DFT results

AlCsSe2 in Immm, orthorhombic, at 8 GPa by HSE06 → calculated band-gap energy 3.18 eV
Sn4CuInNi2 in P-3m1, trigonal, on the lattice of Ni2PdCuSn4 by LAK → calculated band-gap energy 0.00 eV
FeNb6Sb2 in P-62m, hexagonal, on the lattice of Zr6FeSb2 by AM05 → calculated band-gap energy 0.00 eV
Au2La3 in I4/mmm, tetragonal by HISS → calculated band-gap energy 0.00 eV
zinc-blende MgTe, -4.5% uniaxial strain along [111] by revPBE0 → calculated band-gap energy 3.83 eV; vs lab value: unstrained MgTe (F-43m): band gap = 3.5 eV (quoted in the Experimental column of Table 1)
C6H2F4O2 in P2_1/c, monoclinic, at 1 GPa by DD-RSH-CAM → calculated band-gap energy 6.59 eV
Ag3Ti in P4/nmm, tetragonal by PBEsol → calculated band-gap energy 0.00 eV
CoAsS in P2_1/c, monoclinic, on the lattice of CoPS by HSE06 → calculated band-gap energy 0.93 eV; vs lab value: unstrained CoAsS (cobaltite, Pca21): band gap = 0.5 eV
Ba3PtPd8 in R-3m by r2SCAN → calculated band-gap energy 0.00 eV
cubic MnKCl3 by HSE06 → calculated band-gap energy 5.41 eV
CoNi3 in P6_3/mmc, hexagonal, +2.4% biaxial strain in the (0001) plane, other dimensions held by HSE06 → calculated band-gap energy 0.00 eV
FeRu2Nb in P4/mmm, tetragonal by PBEsol → calculated band-gap energy 0.00 eV